AlGa2Se3 (space group #2)
functional: r2SCAN+D3(BJ)
reciprocal of the direction-averaged inverse hole effective mass: 0.370 m_0
arithmetic mean of the Voigt and Reuss shear moduli: 18.99 GPa
aggregate Young's modulus Y (VRH): 47.27 GPa
mixing energy relative to GaSe and AlSe in the R-3m structure: -13.96 meV/atom
polycrystalline Poisson's ratio ν (Hill average): 0.245

RhCo2Pt, (100) film, about 7 Å thick, with Ni for the outermost Co
functional: GGA-PBEsol
work function φ: 5.14 eV

ordered Mg0.2Cd0.8Se0.4Te0.6 (space group #8), (010) slab, thickness t = 4.5 Å
functional: PBEsol+D3(BJ)
computed E_gap: 2.38 eV

Zr2IrPtSi2 (space group #31), (100) slab, thickness t = 7.8 Å
functional: r2SCAN+rVV10+SOC
work function φ: 4.48 eV

Cr4Rh4Ni5 (space group #87), (110) slab, thickness t = 13.0 Å
functional: GGA-PBEsol
remark: doubtful
work function φ: 4.46 eV

MnRuFeAl (space group R3m), neutral Fe vacancy, 32-atom cell
functional: BLYP
remark: doubtful: the average over energy may be far from the value at the Fermi level itself, and can even change the other way
density of electronic states g(E) within roughly 0.4 eV on either side of the Fermi level: 0.750 states/eV per atom

Co3Ga2Al (space group P4/mmm), (110) surface, 4.0 Å film
functional: HSE
computed E_gap: 0.00 eV

ScAsTe (space group #62), (010) slab, thickness t = 3.9 Å
functional: r²SCAN
work function φ: 4.87 eV

MgTi2C (space group R3m), P substituting for C, 1 in 7
functional: r²SCAN
density of electronic states g(E) within roughly 0.4 eV on either side of the Fermi level: 0.667 states/eV per atom

cesium tetrabromogallate (space group #62), V_Ga^0, 24-atom supercell
functional: HSE
remark: doubtful
computed largest eigenvalue gap in the neighborhood of the Fermi level: 1.695 eV

ordered Mg0.25Cd0.25Zn0.5Se (space group #25)
functional: HSE
computed largest eigenvalue gap in the neighborhood of the Fermi level: 2.266 eV
computed energy gap between occupied and unoccupied states: 2.266 eV

TlF3 (space group Pnma)
functional: r²SCAN
volume: 12.5 Å³ per atom
expt.: volume = 12.40 Å³/atom (diffraction)

TiTaNbRu3 (space group P4mm), neutral Nb-on-Ta antisite, 24-atom cell, from the pure elements
functional: r2SCAN+SOC
ΔE_f: 0.36 eV

TiV2NiSi2 (space group #166), (11-20) slab, thickness t = 5.5 Å
functional: r²SCAN
remark: doubtful
average distance from each atom to its closest neighbor: 2.370 Å
extent of the slab's atomic coordinates along the surface normal: 4.075 Å
shortest nearest-neighbor distance: 2.279 Å

A15 Mo3Ge, Mg_Ge, on 1 of 8 sublattice sites
functional: optB88-vdW
density of electronic states g(E) within roughly 0.4 eV on either side of the Fermi level: 0.510 states/eV per atom

Fe4PdPtB4 (space group P4/m)
functional: GGA-PBEsol
K_0: 257 GPa

CaRuCoSi2 (space group #119), V_Ca^0, 25-atom host supercell, chemical potentials taken from the elemental phases
functional: GGA-PBEsol
ΔE_f: 3.83 eV

V9Cu (space group #65), (010) slab, thickness t = 4.0 Å
functional: r2SCAN+rVV10
density of electronic states g(E) within roughly 0.2 eV on either side of the Fermi level: 1.473 states/eV per atom

Zn4SnSiGe2P8 (space group Cm)
functional: PET-OMAD-S (machine-learned potential)
formation energy per atom: -0.15 eV per atom

Rh2Ni3 (space group R-3m), (10-11) surface, 8.9 Å film
functional: HSE
remark: doubtful: the run may have ended in a false, metastable or unconverged electronic or spin state
density of electronic states g(E) within roughly 0.2 eV on either side of the Fermi level: 0.402 states/eV per atom
spin polarization P close to the Fermi level: -15.66 %
largest single-site spin moment (m_max): 1.274 Bohr magnetons

CrAl7 (space group Fm-3m), neutral Al vacancy (next to 10 Al and 2 Cr), 32-atom cell
functional: mBEEF
remark: doubtful
total magnetic moment per cell: 14.76 Bohr magnetons

Au2Ag7Ga2 (space group #12), (110) slab, thickness t = 13.9 Å
functional: HISS
density of electronic states g(E) within roughly 0.2 eV on either side of the Fermi level: 0.277 states/eV per atom

La3BiO (space group R-3m), N substituting for O, 1 in 9
functional: r²SCAN
cell length a: 7.171 Å
lattice parameter c: 8.811 Å
average bond length at the dopant site (6 nearest neighbors): 2.521 Å
volumetric strain based on volume per atom: 0.245 %

In6P5As (space group #25), Ru_In (site 4 of 4), on 1 of 12 sublattice sites
functional: HSE
remark: doubtful: a hybrid seldom loses a moment, so this one has probably kept a false state from its start
computed largest eigenvalue gap in the neighborhood of the Fermi level: 0.503 eV
computed energy gap between occupied and unoccupied states: 0.000 eV
total magnetic moment per cell: 0.000 Bohr magnetons
largest single-site spin moment (m_max): 0.000 Bohr magnetons